DFT results

PBE gives Pt2VSi (P21/m) a density of states within about 0.2 eV of the Fermi level of 0.724 states/eV per atom.
EAM (force field) predicts that TiTaCo6 (P4/mmm) (remark: without LO-TO splitting) has a highest zone-center phonon frequency of 325 cm⁻¹.
PBEsol predicts that GaInAsSb (C2/m) (pressurized to 2 GPa) has a longest distance from Ga to its first shell of neighbours of 3.058 Å and a change in volume of -2.830 %.
PBEsol predicts that W2Rh2C (R-3m) ((0001)-plane biaxial strain: -2.25%) has a strain normal to the (0001) plane of 1.720 %.
r2SCAN+rVV10 predicts that PbAs2O6 (P-31m) has a bulk modulus of 136 GPa.
LDA gives yttrium phosphide (Fm-3m) a density of states within about 0.2 eV of the Fermi level of 0.116 states/eV per atom.
As measured, unstrained GaAs (F-43m) has a volume of 22.59 Å³/atom (diffraction). GFN1-xTB (tight binding) gives zinc-blende gallium arsenide (F-43m) (uniaxial strain ∥ [110]: +3%) a volume of 24.4 Å³ per atom.
PBEsol predicts that BaPbZrNbO6 (P42/mmc) has a density of states within about 0.4 eV of the Fermi level of 0.266 states/eV per atom and an energy relative to the F-43m order of 3.003 meV/atom.
MACE-MPA-0 (machine-learned potential) gives NbTaC2 (P4/mmm) (in the HfTaC2 lattice) a lowest optical phonon at the zone centre (negative if imaginary) of 124.3 cm⁻¹.
Measurements on KNbO3 (P4mm) find a volume of 12.98 Å³/atom (diffraction). vdW-DF-C09 predicts that cubic perovskite potassium niobate has a volume of 12.7 Å³ per atom.
PBE predicts that Ti2ReMoS8 (P3m1) (remark: doubtful: it includes the strain energy of another functional's geometry) has a formation energy of -0.88 eV per atom.
PBE predicts that Sc3InAlN5 (R3m) (uniaxial strain ∥ [1-100]: +2%) has a volume of 11.4 Å³ per atom.